Task: estimate the HSE06 result for monoclinic CsAlS2 (C2/c, #15).
Answer: calculated lowest direct bandgap 4.54 eV and calculated energy gap including spin-orbit interaction 4.53 eV

Task: estimate the HSE06 result for rhombohedral strontium orthoborate (Sr3(BO3)2) (R-3c, #167).
Answer: calculated lowest direct bandgap 6.32 eV

Q: What does HSE06 give for rhombohedral aluminium sulphide (Al2S3) (R-3c, #167)?
A: The calculated lowest direct bandgap is 3.70 eV.
In the lab, Al2S3 (P61) shows a band gap of 4.1 eV.

Task: estimate the HSE06 result for monoclinic SrTi3O7 (P21/m, #11).
Answer: calculated lowest direct bandgap 4.83 eV and calculated energy gap including spin-orbit interaction 4.60 eV

Q: What does r2SCAN+U+rVV10 give for monoclinic Cu2Ti5O12 (P2/c, #13)?
A: The calculated lowest direct bandgap is 1.64 eV.

Q: What does r2SCAN give for cubic Ca6SnO8 (Fm-3m, #225)?
A: The calculated lowest direct bandgap is 3.89 eV.

Q: What does HSE06 give for triclinic K2H2C(OH)2 (P-1, #2)?
A: The calculated lowest direct bandgap is 4.89 eV.

Q: What does HSE06 give for LaYSe2F2 (R-3m)?
A: The calculated lowest direct bandgap is 3.85 eV and the calculated energy gap including spin-orbit interaction is 2.84 eV.

Q: What does r2SCAN give for tetragonal calcium ferrate(VI) (CaFeO4) (I41/amd, #141)?
A: The calculated lowest direct bandgap is 1.55 eV.

Q: What does HSE06 give for ilmenite-type zinc tin trioxide?
A: The calculated lowest direct bandgap is 3.50 eV, the calculated energy gap including spin-orbit interaction is 3.43 eV, the density ρ is 6.75 g/cm^3 and the signed distance to the hull of all other phases (positive above) is 60 meV atom⁻¹.
Experimentally, it has a band gap of 3.7 eV (powder, optical absorption) and an optical gap of 3.7 eV (at an unstated temperature, by optical absorption).

Task: estimate the HSE06 result for rhombohedral CaLaAlGeO6 (R3, #146).
Answer: calculated lowest direct bandgap 5.84 eV

Task: estimate the HSE06 result for LuAG (lutetium aluminum garnet).
Answer: calculated lowest direct bandgap 6.63 eV
In the lab, it shows a band gap of 7.0 eV (garnet).

Task: estimate the HSE06+D3 result for trigonal Ca5Ga12(OH)8S12Cl2 (P-3m1, #164).
Answer: calculated lowest direct bandgap 1.57 eV, calculated energy gap including spin-orbit interaction 1.19 eV, density ρ 3.37 g/cm^3 and signed distance to the hull of all other phases (positive above) 54 meV atom⁻¹

Q: What does HSE06 give for monoclinic UB4O8 (C2/c, #15)?
A: The calculated lowest direct bandgap is 3.34 eV, the density ρ is 6.13 g/cm^3 and the signed distance to the hull of all other phases (positive above) is 1 meV atom⁻¹.

Task: estimate the HSE06 result for ScMo(PO4)3 (R-3).
Answer: calculated lowest direct bandgap 2.97 eV

Q: What does HSE06 give for PbTcO3 (R-3c)?
A: The calculated lowest direct bandgap is 2.59 eV.